Y2AuAl (Fm-3m) by DFT (r2SCAN) -> volume 23.7 Å³ per atom
Ta2AlC MAX phase (P6_3/mmc, no. 194) by phonons alone in r²SCAN, at 300 K -> mean free path of electrons at 300 K in r2SCAN 10.8 nm
GaGeBr (Cmcm, no. 63) by DFT (r2SCAN) -> computed band gap 0.54 eV
rock-salt LaP (Fm-3m, no. 225) by r²SCAN, quasi-harmonic to first order -> mean linear thermal expansion at 300 K by r2SCAN 8.8 10⁻⁶/K, mean linear thermal expansion from 300 to 1000 K by r2SCAN 9.1 10⁻⁶/K, mean Grüneisen parameter at 300 K by r2SCAN 1.421, thermal pressure coefficient at 300 K by r2SCAN 1.99 MPa/K
calcite-type InBO3 (R-3c) by hybrid DFT (HSE06) -> computed least direct gap 5.28 eV, computed band gap with spin-orbit coupling 4.79 eV [experiment: band gap = 5.4 eV (powder)]
Mg4As2O9 (P-3c1, no. 165) by hybrid DFT (HSE06) -> formation energy -2.13 eV per atom
YInS3 (Pnma, no. 62) by hybrid DFT (HSE06) -> computed least direct gap 2.65 eV, computed band gap with spin-orbit coupling 2.64 eV, density 4.52 g/cm³, energy above competing phases 68 meV/atom
HfGeS3 (Pnma) by r²SCAN+rVV10 -> net magnetic moment 0.00 μB per atom
LaAgO2 (R-3m) by a fit to the RPA's screening (on r²SCAN's bands) -> inverse range of the screening 1.31 Å⁻¹
CaMg3SiN4 (I4_1/a, no. 88) by DFT (r2SCAN) -> lattice thermal conductivity along a at 300 K by the Boltzmann equation in r2SCAN 4.94 W/(m K), lattice thermal conductivity along b at 300 K by the Boltzmann equation in r2SCAN 4.94 W/(m K), lattice thermal conductivity along c at 300 K by the Boltzmann equation in r2SCAN 4.39 W/(m K), free path beyond which half of the heat is carried at 300 K by the Boltzmann equation in r2SCAN 50.1 nm, mean lattice thermal conductivity with one isotope of each element at 300 K by the Boltzmann equation in r2SCAN 4.79 W/(m K), share of the heat-carrying phonons' scattering that is by four-phonon collisions at 300 K by the Boltzmann equation in r2SCAN 5.6 %
SnGe2O6 (P4_2/mnm, no. 136) by r²SCAN+rVV10 -> density-of-states mass of the electrons 0.24 mₑ, density-of-states mass of the holes 1.44 mₑ, electrons' least distance to the next band, among the states near their edge 2.87 eV, electron mass in the lightest direction 0.22 mₑ, electron mass in the heaviest direction 0.26 mₑ, distance from the electrons' edge to the other spin's 0.00 eV
beta-V2N (P-31m, no. 162) by anisotropic Eliashberg theory in r²SCAN -> superconducting temperature by anisotropic Eliashberg theory in r2SCAN, with any correction for spin-orbit coupling 1.3 K